At the DFT (PBEsol) level, monoclinic Cd2MgZnS3Te (Pm, #6) shows a hole mass (harmonic mean over directions) of 0.314 m_e, a shear modulus (Hill average) of 18.14 GPa, a Young's modulus (Hill average) of 49.13 GPa, a highest zone-centre vibration of the computed cell of 331.3 cm⁻¹, an energy of mixing from Cd2Zn2S3Te and Cd2Mg2S3Te in the Pm structure of -22.14 meV/atom and a Poisson's ratio (Hill average) of 0.354.
At the DFT (PBEsol) level, substitutional O on the N site (site 3 of 3) in trigonal Hf4Nb2CN5 (P-3m1, #164) (dopant: O, 5%) shows a density of states within about 0.4 eV of the Fermi level of 0.246 states/eV per atom.
At the DFT (PBE) level, the (110) face of zinc selenide (12.2 Å thick layer) shows an ionization energy of 5.70 eV. Experimentally, it has an ionisation energy of 6.82 eV ((110) face).
According to DFT (PBE), orthorhombic TiNiSi2 (Pmn2_1, #31) has a density of states within about 0.2 eV of the Fermi level of 0.357 states/eV per atom.